First-principles data

At the GGA-PBEsol level, face-centered cubic Pd shows an arithmetic mean of the Voigt and Reuss shear moduli of 51.26 GPa, a Young's modulus E in the Hill approximation of 142.0 GPa, a c11 of 243.2 GPa, a c12 of 186.2 GPa, a c44 of 75.91 GPa and a Hill-averaged Poisson ratio of 0.385. In the lab, it shows a shear modulus of 43 GPa (polycrystal), a Young's modulus of 121 GPa (isotropic mean value), a C11 of 226.2 GPa (280 K), a C12 of 176.1 GPa (0 K, adiabatic), a C44 of 71.7 GPa (at room temperature, on a single crystal) and a Poisson's ratio of 0.393 (polycrystal, 291 K, cast).
According to GGA-PBE, ordered Ga0.5Al0.5N (P3m1, #156) has a m_e* of 0.25 m0.
At the PET-MAD-S 1.6 (machine-learned potential) level, VWCS (R3m, #160) shows a B_0 of 175 GPa.
According to PBE0@PBE, ordered In0.5Al0.5P (P3m1, #156) (in the unit cell of GaAlP2) has a calculated bandgap of 2.7 eV. Experiment gives In0.5Al0.5P (alloy, F-43m) a smallest direct gap of 2.61 eV (film, 6e+17 carriers per cm³, p-type cladding layer in laser structure, photoreflectance).
According to LDA, α-Zr (+2.4% uniaxial strain parallel to [11-20]) (remark: doubtful) has an average Fermi velocity of 2.895 10⁵ m/s.
At the Tersoff (force field) level, zinc oxide (ZnO) (F-43m, #216) (+2% (111) biaxial strain) shows an energy difference ΔE with respect to the unstrained lattice of 6.501 meV/atom and an average in-plane stress (σ_xx + σ_yy)/2 (tensile > 0) of 4.420 GPa.
According to GGA-PBEsol, B2 MgAu (Pm-3m, #221) (-2.4% uniaxial strain parallel to [001]) has a ρ_0λ within the basal plane of 8.666 10⁻¹⁶ Ω m², a c-axis resistivity scaling figure of merit (ρ_0λ) of 8.624 10⁻¹⁶ Ω m², an energy difference ΔE with respect to the unstrained lattice of -0.419 meV/atom and an applied uniaxial stress (σ > 0 for tension) of -0.653 GPa.
At the rVV10 level, B2 CoAl (-1% (001) biaxial strain) shows a ρ_0λ within the basal plane of 18.41 10⁻¹⁶ Ω m², a c-axis resistivity scaling figure of merit (ρ_0λ) of 14.29 10⁻¹⁶ Ω m², an energy difference ΔE with respect to the unstrained lattice of 2.305 meV/atom and an average in-plane stress (σ_xx + σ_yy)/2 (tensile > 0) of -2.912 GPa.
According to GGA-PBEsol, titanium tungsten carbide (TiWC) (P3m1, #156) has an E_f of -0.5 eV/atom.
At the PET-OMAD-S (machine-learned potential) level, rock-salt HfC (Fm-3m, #225) shows an arithmetic mean of the Voigt and Reuss shear moduli of 160.0 GPa, a Young's modulus E in the Hill approximation of 388.8 GPa, a c11 of 513.5 GPa, a c12 of 84.03 GPa, a c44 of 131.2 GPa and a Hill-averaged Poisson ratio of 0.215. Measurements on it find a shear modulus of 195 GPa (room-temperature experiment of Brown et al. 1966), a Young's modulus of 420 GPa (rocksalt, 298 K), a C11 of 500 GPa, a C12 of 114 GPa (B1 NaCl, 298 K), a C44 of 180 GPa and a Poisson's ratio of 0.166 (polycrystal, 95% dense, 298 K).
According to GGA-PBEsol, AlBNP (P3m1, #156) has a volume per atom of 11 Å^3/atom.
At the MACE-MPA-0 (machine-learned potential) level, antiperovskite Ni3CdC (Pm-3m, #221) shows a volume per atom of 11 Å^3/atom.
At the GGA-PBEsol level, CsCl-type YAg shows a cell parameter a of 3.585 Å, a density of 7.094 g cm⁻³ and a ⟨d_NN⟩ of 3.104 Å. Experiment gives YAg (Pm-3m) a = 3.61 Å (diffraction).
At the SevenNet-l3i5 (machine-learned potential) level, α-Mg (+0.5% (0001) biaxial strain) (remark: without LO-TO splitting) shows a highest phonon wavenumber at q = 0 (without LO–TO splitting) of 217 cm-1. Experiment gives unstrained Mg (hcp, P63/mmc) a highest zone-centre phonon of 7.23 THz (290 K, Γ3+ mode, from force-constant fit to measured phonon data).
At the GGA-PBEsol level, VNbCP (R3m) shows a volume per atom of 12 Å^3/atom.
At the PET-OMAD-S (machine-learned potential) level, ferroelectric LiTaO3 (R3c, #161) shows a c44 of 96.69 GPa, a Hill-averaged Poisson ratio of 0.217, a longitudinal sound velocity v_l (polycrystalline) of 5.752 km s⁻¹, a S-wave velocity of the polycrystalline material of 3.459 km s⁻¹ and a Debye temperature Θ_D from the average sound velocity of 520.2 K. Experimentally, LiTaO3 (R3c) has a C44 of 94 GPa (trigonal, single crystal, constant electric field), a Poisson's ratio of 0.207 (trigonal, 298 K, Hill average of single-crystal elastic constants), a longitudinal speed of sound of 6.2 km/s (single crystal), a transverse speed of sound of 3.514 km/s (trigonal, 298 K, Hill average of single-crystal elastic constants) and a Debye temperature of 452 K (single crystal, diffraction).
According to GGA-PBEsol, WC-type MoP (at 16 gigapascals) has a ρ_0λ within the basal plane of 11.95 10⁻¹⁶ Ω m² and a c-axis resistivity scaling figure of merit (ρ_0λ) of 8.657 10⁻¹⁶ Ω m².
At the MACE-MPA-0 (machine-learned potential) level, Ti2Cd intermetallic (I4/mmm, #139) (+1.6% (001) biaxial strain) shows an energy difference ΔE with respect to the unstrained lattice of 3.428 meV/atom and an average in-plane stress (σ_xx + σ_yy)/2 (tensile > 0) of 1.782 GPa.
According to GGA-PBEsol, rock-salt SnAs (Fm-3m, #225) (at 4.5 gigapascals) has a density of electronic states g(E) within roughly 0.2 eV on either side of the Fermi level of 0.303 states/eV per atom, an average Fermi velocity of 15.33 10⁵ m/s, a Drude plasma energy ħω_p averaged over directions of 9.232 eV and a ρ_0λ averaged over transport directions of 8.924 10⁻¹⁶ Ω m².
At the GGA-PBE level, strontium lead telluride (SrPb3Te4) (Pm-3m, #221) shows a B_0 of 37 GPa.
At the SevenNet-0 (machine-learned potential) level, TaMoN2 (Imm2) shows a min. optical phonon freq. at Γ (imag. as negative) of 122.4 cm-1.
According to r²SCAN, B2 MgSc (Pm-3m) has an electron-phonon interaction constant lambda of 0.314 and an electronic mean free path at room temperature of 5.411 nm.
According to GGA-PBEsol, ordered Ta0.25Nb0.75RuSb (P-43m, #215) has a calculated bandgap of 0.3 eV.
According to GGA-PBEsol, ordered YSc0.5Ga0.5N2 (R-3m, #166) has an E_f of -1.4 eV/atom.